Computed values

We ran HSE06@PBE on GaSbCl3I3 (P3) and found that its calculated direct band gap is 2.631 eV.
We ran r²SCAN on AlCNb2 MAX phase and found that its density ρ is 6.427 g/cm^3, its average distance from each atom to its closest neighbor is 2.354 Å, its a-axis length is 3.102 Å, its c is 13.94 Å and its mean distance d_avg of the 12 nearest atoms from the Al site is 2.983 Å. In the lab, it shows a density of 6.5 g/cm³ and a = 3.107, c = 13.888 Å (X-ray diffraction).
When BBi2In (R3m, no. 160) (on the lattice of InBSb2) is calculated with GGA-PBE, the N(E) within ~0.2 eV of E_F is 0.261 states/eV per atom.
We ran GGA-PBE on wurtzite tin carbide (P63mc, no. 186) and found that its cell volume per atom is 16.4 Å3/atom.
We ran PET-OMAD-S (machine-learned potential) on BaHf2O6Sr (P4/mmm, no. 123) and found that its elastic constant C44 is 81.33 GPa, its Poisson's ratio (Voigt–Reuss–Hill average) is 0.249, its longitudinal sound speed in the polycrystalline material is 6.079 km s⁻¹, its transverse acoustic velocity v_T in polycrystalline form is 3.516 km s⁻¹ and its Θ_D (elastic) is 481.8 K.
When ZrMoN2 (R-3m) (-0.75% biaxial strain in the (10-10) plane) is calculated with PET-OMat-S (machine-learned potential), the cell volume per atom is 11.0 Å3/atom.
When SnSTe (P63mc) is calculated with PBE+D3(BJ), the N(E) within ~0.2 eV of E_F is 0.664 states/eV per atom.
When ordered In0.75Al0.25N (C2/m, no. 12) (+2% uniaxial strain along [010]) is calculated with GFN1-xTB (tight binding), the strain energy per atom is 2.617 meV atom⁻¹ and the longitudinal stress in uniaxial tension (+) or compression (−) is 3.109 GPa.